DFT results

| compound | space group | case | functional | result | experimental value |
|---|---|---|---|---|---|
| intermetallic TaRhNi₂ | Amm2 | neutral V_Rh, 32-atom simulation cell | PBEsol | density of states within about 0.4 eV of the Fermi level 0.504 states/eV per atom | - |
| titanium gallium carbide Ti₈GaC₄ | C2/m | - | r2SCAN | density of states within about 0.4 eV of the Fermi level 0.552 states/eV per atom | - |
| intermetallic Pt₅PdCo₄Ni₂ | Imm2 | - | r2SCAN+rVV10 | density of states within about 0.4 eV of the Fermi level 0.809 states/eV per atom; spin polarisation near the Fermi level -61.03 %; largest spin moment on one atom 2.258 μB | - |
| intermetallic TbAgCu₄ | F-43m | - | r2SCAN | density of states within about 0.4 eV of the Fermi level 1.042 states/eV per atom; spin polarisation near the Fermi level -56.99 %; largest spin moment on one atom 6.068 μB | - |
| intermetallic HfIn₂ | P4/mmm | Hg_In, substitution level 1/16 | HSE06 | density of states within about 0.4 eV of the Fermi level 0.575 states/eV per atom | - |
| Mn5Si3-type pentatitanium trisilicide | - | - | rVV10 | density of states within about 0.4 eV of the Fermi level 0.727 states/eV per atom | - |
| VMo11 | Immm | - | LDA | density of states within about 0.4 eV of the Fermi level 0.616 states/eV per atom | - |
| intermetallic Y₄Pd₃Cu | Pmm2 | neutral Pdᵢ, 32-atom simulation cell | AM05 | density of states within about 0.4 eV of the Fermi level 0.677 states/eV per atom | - |
| manganese aluminium boride MAB phase | Cmmm | - | PBEsol | density of states within about 0.4 eV of the Fermi level 0.600 states/eV per atom; spin polarisation near the Fermi level 13.15 %; largest spin moment on one atom 0.333 μB | ordered moment = 0.71 μB (for Mn, 1.6 K, neutron powder diffraction) |
| intermetallic Mg₃NbFe₈ | Cm | Cu_Fe (site 3 of 4), substitution level 1/24 | r2SCAN | density of states within about 0.4 eV of the Fermi level 0.677 states/eV per atom; spin polarisation near the Fermi level -35.20 %; net spin moment of the cell 50.79 μB; largest spin moment on one atom 2.712 μB | - |
| intermetallic HfFe₆Ga₆ | Immm | neutral V_Ga (site 3 of 3), 26-atom simulation cell | r2SCAN | density of states within about 0.4 eV of the Fermi level 0.508 states/eV per atom; spin polarisation near the Fermi level -5.80 %; net spin moment of the cell 27.28 μB; largest spin moment on one atom 2.613 μB | - |
| FeRhNi6 | P-6m2 | - | r2SCAN | density of states within about 0.4 eV of the Fermi level 0.946 states/eV per atom; spin polarisation near the Fermi level -65.46 %; largest spin moment on one atom 3.248 μB | - |
| Nb₃Mo₉S₆As₂Se₁₆ | P321 | intermediate pair | r2SCAN | density of states within about 0.4 eV of the Fermi level 0.382 states/eV per atom | - |
| titanium boride Ti₃B₄ | C2/m | Au_Ti (7-fold site), substitution level 1/15 | HSE06 | density of states within about 0.4 eV of the Fermi level 0.249 states/eV per atom | - |
| titanium germanide Ti₂Ge | P4/nmm | neutral Hᵢ, 24-atom simulation cell | HSE06 | density of states within about 0.4 eV of the Fermi level 0.607 states/eV per atom | - |
| intermetallic Y₃Au₂Ga | P4/mmm | - | vdW-DF | density of states within about 0.4 eV of the Fermi level 0.678 states/eV per atom | - |
| Hf₃S₂SeTe₃ | Cm | - | OFR2 | density of states within about 0.4 eV of the Fermi level 0.160 states/eV per atom | - |
| Hf₂SnSe₄Te₂ | P3m1 | In_Hf (next to 3 Se and 3 Te), substitution level 1/8 | rVV10 | density of states within about 0.4 eV of the Fermi level 0.291 states/eV per atom | - |
| In5CP4 | I4/m | - | LDA | density of states within about 0.4 eV of the Fermi level 0.517 states/eV per atom | - |
| HfWPd2Si2 | Pmn21 | - | AM05 | density of states within about 0.4 eV of the Fermi level 0.491 states/eV per atom | - |
| intermetallic YAg₉Bi₂ | C2/m | - | LDA | density of states within about 0.4 eV of the Fermi level 0.440 states/eV per atom | - |
| Zr₃CN | R3m | Hf_Zr (next to 3 N), substitution level 1/21 | HSE06 | density of states within about 0.4 eV of the Fermi level 0.428 states/eV per atom | - |
| hexagonal magnesium diboride | - | P_B, substitution level 1/48 | r2SCAN | density of states within about 0.4 eV of the Fermi level 0.205 states/eV per atom | - |
| Y₄As₃Te | Pmmm | neutral V_Y (site 2 of 3), 32-atom simulation cell | HSE06 | density of states within about 0.4 eV of the Fermi level 0.117 states/eV per atom | - |